{"compound": "ilmenite-type CaSnO₃", "experimental value": "band gap = 4.4 eV (powder, optical absorption)", "method": "r2SCAN0", "calculated band-gap energy [eV]": 5.95}
{"compound": "ZnInGa", "space_group": "No. 12", "system": "(001) face, film thickness 6.0 Å", "method": "r²SCAN", "remark": "doubtful", "density of electronic states g(E) within roughly 0.2 eV on either side of the Fermi level [states/eV per atom]": 0.372}